Calculated properties

| crystal | symmetry | system | theory | remark | result | expt. |
|---|---|---|---|---|---|---|
| HfZrS4 | P2/m | +1% biaxial strain in the (100) plane | PBE+D3(BJ) | - | longest Hf bond length in the first coordination shell 2.550 Å; out-of-plane strain ε⊥ for the (100) orientation -0.403 % | - |
| SiC (silicon carbide) | P3m1, trigonal | (0001) in-plane biaxial strain of +1.5% | GGA-PBE | - | out-of-plane strain ε⊥ for the (0001) orientation -0.273 % | - |
| monoclinic zirconium dioxide | P21/c, monoclinic | - | GGA-PBE | - | lattice parameter a 5.190 Å; b-axis length 5.243 Å; unit-cell parameter c 5.379 Å; ρ_calc 5.673 g/cm3; mean nearest-neighbour distance 2.094 Å; conventional unit cell angle β 99.68 ° | a = 5.147, b = 5.204, c = 5.313 Å (X-ray powder diffraction, on the paper's own axes), density 5.85 g/cm³ (baddeleyite) |
| YScAl2N4 | Pmm2, orthorhombic | (100) in-plane biaxial strain of -2.25% | GGA-PBE | - | lattice parameter a 3.110 Å; b-axis length 4.489 Å; unit-cell parameter c 6.050 Å; ρ_calc 4.795 g/cm3; mean nearest-neighbour distance 2.102 Å; shortest bond length from Al to its first coordination sphere 2.030 Å | - |
| Li2TiWO6 | P4/m, tetragonal | - | GGA-PBEsol | - | compression modulus 158 GPa | - |
| AuCu3-type ScIn3 | Pm-3m | - | GGA-PBE | - | density of states within about 0.2 eV of the Fermi energy 0.498 states/eV per atom; Hill shear modulus 22.46 GPa; polycrystalline Young's modulus (Hill) 59.64 GPa; elastic stiffness coefficient c11 89.59 GPa; elastic stiffness coefficient c12 41.73 GPa; elastic stiffness coefficient c44 21.53 GPa | - |
| SnZnS2 | P4/mmm, tetragonal | - | WC | - | density of states within about 0.2 eV of the Fermi energy 0.225 states/eV per atom | - |
| Ta3Nb2VN6 | P3, trigonal | (0001)-plane biaxial strain: +2.4%, cell clamped out of plane | optB86b-vdW | - | calculated VBM–CBM gap 0.0 eV | - |
| SiGe | R-3m, rhombohedral | (0001) in-plane biaxial strain of +1% | GGA-PBEsol | without LO-TO splitting | top zone-centre optical mode 466 cm⁻¹ | Si0.5Ge0.5 (diamond-type random alloy, Fd-3m): highest zone-centre phonon 490 cm⁻¹ (film, 300 K, Raman scattering) |
| Fe3Ge | Pm-3m, cubic | - | PW91 | - | density of states within about 0.2 eV of the Fermi energy 0.731 states/eV per atom; mean magnitude of the group velocity on the Fermi surface 2.545 10⁵ m/s; spin polarization around the Fermi energy -53.65 %; largest atomic spin magnetic moment 2.158 μB | ordered moment 2.2 μB (for Fe, by magnetisation measurements) |
| Mg6S2Se3Te | P3m1, trigonal | - | WC | - | calculated VBM–CBM gap 1.3 eV | - |
| berndtite (tin(IV) sulfide) | P-3m1, trigonal | - | GW (G0W0@PBEsol) | - | calculated minimum direct energy gap 2.453 eV | smallest direct gap 2.88 eV (optical measurement) |
| Sn3As4 | P63/m, hexagonal | - | DFT-LDA | - | density of states within about 0.4 eV of the Fermi energy 0.306 states/eV per atom; elastic stiffness coefficient c11 43.10 GPa; elastic stiffness coefficient c12 26.48 GPa; elastic stiffness coefficient c13 23.02 GPa; elastic stiffness coefficient c33 57.09 GPa; elastic stiffness coefficient c44 -0.11 GPa | - |
| ZrCS | C2/m, monoclinic | (001) in-plane biaxial strain of -2% | AM05 | - | density of states within about 0.2 eV of the Fermi energy 0.303 states/eV per atom | - |
| Tl3AsS3 | R3m, rhombohedral | - | GGA-PBEsol | - | atomic volume 26 Å³/atom | volume 26.41 Å³/atom (diffraction) |
| Ga3AlN3P | Cm | - | GGA-PBEsol | - | formation energy per atom -0.5 eV per atom | - |
| Bi2RuFeO6 | R3, rhombohedral | - | SevenNet-0 (machine-learned potential) | - | compression modulus 85 GPa | - |
| YSc2N3 | Immm, orthorhombic | - | GGA-PBEsol | without LO-TO splitting | top zone-centre optical mode 547 cm⁻¹ | - |
| Cs3GaCl6 | Fm-3m | - | TPSS | - | calculated minimum direct energy gap 4.131 eV | - |
| Li4PCl | R-3m, rhombohedral | (0001) in-plane biaxial strain of -4.5% | vdW-DF-cx | - | calculated minimum direct energy gap 0.556 eV | - |
| MgCd4O5 | R-3m, rhombohedral | - | r2SCAN meta-GGA | - | calculated minimum direct energy gap 0.622 eV | - |
| SnGe5Se2Te4 | Cm, monoclinic | uniaxial strain ∥ [001]: -2% | GGA-PBE | - | atomic volume 27 Å³/atom | - |
| rock-salt GeS | Fm-3m | - | GGA-PBEsol | - | atomic volume 19 Å³/atom | GeS (Pnma): volume 20.48 Å³/atom (diffraction) |
| CaZn3S4 | P3m1 | - | HSE06@PBE | - | calculated VBM–CBM gap 3.1 eV | - |